Computed values

Meep, on r2SCAN+U with the gap of HSE06 gives YMoO3 (Pnma) a wire-grid extinction ratio at 365 nm of 3.3 dB and a wire-grid transmittance at 365 nm of 90 %.

In experiments on Rb2NaMnF6 (I4/mmm), the volume is 15.15 Å³/atom (diffraction). hybrid DFT (HSE06) predicts that tetragonal Rb2NaMnF6 (I4/mmm, No. 139) has a volume of 15 Å³/atom.

DFT (PBEsol) predicts that orthorhombic AgInTeSe (I2_12_12_1, No. 24) (temperature: 300) has a share of the heat-carrying phonons' scattering that is by four-phonon collisions at 300 K by the Boltzmann equation in PBEsol of 31.5 % and a free path beyond which half of the heat is carried at 300 K by the Boltzmann equation in PBEsol of 66.0 nm.

phonons at Γ and the response to a field (r2SCAN) predicts that tetragonal ZnIn2GeN4 (I-42m, No. 121) has a static permittivity, as AMSET was given it of 12.4 and a polar phonon's effective energy of 72 meV.